DFT results

At the r²SCAN+rVV10 level, RbKIn2PbSn (space group Imm2) shows a V/N of 34.5 Å³/atom. At the r2SCAN meta-GGA level, BaSr2GaO (space group P4/mmm, no. 123) shows a V/N of 28.5 Å³/atom. At the r²SCAN+D3(BJ) level, ZrTiSnS6 (space group P3m1, no. 156) (-2% uniaxial strain along [11-20]) shows a V/N of 21.4 Å³/atom. At the HSE06 hybrid DFT level, Ga3AlN3P (space group P3m1, no. 156) shows a V/N of 13.2 Å³/atom. According to PET-OMAD-S (machine-learned potential), α′-Ag3In (space group Pm-3m) (+1% uniaxial strain along [111]) has a V/N of 17.8 Å³/atom. Experimentally, unstrained Ag3In (Pm-3m) has a volume of 17.79 Å³/atom (diffraction). According to DFT-LDA, HfRuCoAl (space group F-43m, no. 216) has a V/N of 13.8 Å³/atom. At the r²SCAN+D3(BJ)-ATM level, InAsO4 (space group C2221) shows a V/N of 14.1 Å³/atom. According to PET-MAD-S 1.6 (machine-learned potential), Ra2AsI (space group R-3m) has a V/N of 47.2 Å³/atom. At the HSE06 hybrid DFT level, CdZnSe2 (space group R3m, no. 160) (+1% biaxial strain in the (0001) plane) shows a V/N of 26.3 Å³/atom. According to HSE06 hybrid DFT, Li2IrGa (space group F-43m, no. 216) has a V/N of 13.1 Å³/atom. Experiment gives Li2IrGa (Fm-3m) a volume of 13.77 Å³/atom (diffraction). According to r2SCAN meta-GGA, NaRb2TlI6 (space group R-3, no. 148) has a V/N of 43.9 Å³/atom. At the DFT (PBEsol) level, Ba2SrAl2AsP3 (space group Cm, no. 8) shows a V/N of 25.8 Å³/atom. At the WC level, Na2AgAuSe2 (space group P-6m2) shows a V/N of 22.5 Å³/atom. According to DFT (PBEsol), Ti6Cd2Cu (space group Fmmm, no. 69) (+1.5% uniaxial strain along [010]) has a V/N of 16.7 Å³/atom. According to r2SCAN meta-GGA, Ba4Sr2Se3Te3 (space group P-1) has a V/N of 38.2 Å³/atom. At the DFT-LDA level, LaY (space group P4/mmm, no. 123) shows a V/N of 31.1 Å³/atom. At the r2SCAN meta-GGA level, MgTl2SiTe4 (space group I-42m, no. 121) (-3% uniaxial strain along [100]) shows a V/N of 32.1 Å³/atom. At the HSE06 hybrid DFT level, SrZrF6 (space group Fm-3m) shows a V/N of 21.9 Å³/atom. At the HSE06 hybrid DFT level, Cd2AuAg6Zn3 (space group C2/m, no. 12) shows a V/N of 17.4 Å³/atom. At the r2SCAN meta-GGA level, YHfPt4Ga2 (space group P-6m2, no. 187) shows a V/N of 17.9 Å³/atom. According to PET-MAD-S 1.6 (machine-learned potential), HfPtAuCu (space group I-4m2, no. 119) has a V/N of 15.9 Å³/atom. According to DFT (PBEsol), Ni2AuCu (space group C2/m, no. 12) has a V/N of 12.3 Å³/atom. At the r²SCAN-L level, Ta3Pd2 (space group I4/mmm, no. 139) (-1% biaxial strain in the (001) plane) shows a V/N of 16.8 Å³/atom. At the HSE06 hybrid DFT level, Zr2Cd (space group P63/mmc) shows a V/N of 22.2 Å³/atom. At the PET-OMat-S (machine-learned potential) level, LiZn2ScSe4 (space group I-42m, no. 121) (at 1 GPa) shows a V/N of 24.5 Å³/atom. At the r2SCAN meta-GGA level, Co2HfSi2 (space group I4/mmm, no. 139) (-3% biaxial strain in the (100) plane) shows a V/N of 12.6 Å³/atom. According to WC, KCuCl2 (space group R-3m, no. 166) has a V/N of 35.0 Å³/atom. At the DFT (PBEsol) level, Na2KPdCl5F (space group Cm) shows a V/N of 23.3 Å³/atom. According to GFN1-xTB (tight binding), NaAg4Cl5 (space group I4/mmm, no. 139) has a V/N of 21.2 Å³/atom. According to rMS-RPBEl, PbSi4C2Ge3 (space group Imm2, no. 44) has a V/N of 18.1 Å³/atom. According to r2SCAN meta-GGA, KLaSrF6 (space group P3, no. 143) (remark: doubtful) has a V/N of 15.2 Å³/atom. According to DFT (PBEsol), Al2B6N5P3 (space group P3m1, no. 156) (-1.5% biaxial strain in the (0001) plane) has a V/N of 9.0 Å³/atom.